First-principles data

TaMo3N4 (space group P-6m2, #187); MACE-MPA-0 (machine-learned potential); E_f -0.55 eV per atom
ScGaAl2N4 (space group P4mm); LDA (remark: doubtful: it includes the strain energy of another functional's geometry); E_f -1.61 eV per atom
titanium orthosilicate (space group I-4m2, #119); PBE; E_f -2.85 eV per atom
In2NP (space group P-4m2, #115); LDA; E_f -0.05 eV per atom
Hf2CuAl (space group Fm-3m, #225); r2SCAN; E_f -0.21 eV per atom
InGaN2 (space group I-42d, #122); vdW-DF-C09 (remark: doubtful: it includes the strain energy of another functional's geometry); E_f -0.45 eV per atom
NbWMo2 (space group Fm-3m, #225); PET-OMAD-S (machine-learned potential); E_f -0.09 eV per atom
HfTiCN (space group P3m1, #156); SevenNet-l3i5 (machine-learned potential); E_f -1.23 eV per atom
AgRu3 (space group I4/mmm, #139); PBE; E_f 0.55 eV per atom
Sc2Si (space group P6_3/mmc, #194); PBEsol; E_f -0.63 eV per atom
TiAl2B6 (space group R-3m, #166); LDA; E_f -0.36 eV per atom
InBNAs (space group R3m); PET-OMAD-S (machine-learned potential); E_f -0.13 eV per atom
Pb2CdS3 (space group P-3m1); LDA; E_f -0.60 eV per atom
HgZn2SSe2 (space group I-4m2); PBEsol; E_f -0.53 eV per atom
SnSiO3 (space group R-3); PBEsol; E_f -2.27 eV per atom
CdZnO2 (space group I4_1/amd, #141); r2SCAN; E_f -1.36 eV per atom
calcium hydride (space group Fm-3m, #225); PBEsol; E_f -0.58 eV per atom [experiment: CaH2 (Pnma): formation enthalpy = -181 kJ/mol]
TiZr2N3 (space group I4/mmm, #139); LDA; E_f -2.13 eV per atom
TiNbAl2 (space group I-4m2, #119); PBE; E_f -0.34 eV per atom
MgPbSe2 (space group R-3m, #166); PBE (remark: doubtful: it includes the strain energy of another functional's geometry); E_f -0.85 eV per atom
TaWNb2 (space group F-43m, #216); SevenNet-l3i5 (machine-learned potential); E_f -0.08 eV per atom
YAgSb2 (space group P4/nmm, #129); PBEsol; E_f -0.68 eV per atom
titanium disulfide (space group I4_1/amd, #141); revTPSS; E_f -1.18 eV per atom [experiment: TiS2 (P-3m1): formation enthalpy = -407.1 kJ/mol (298 K)]
TiAgAl2 (space group P4/mmm, #123); PBE; E_f -0.26 eV per atom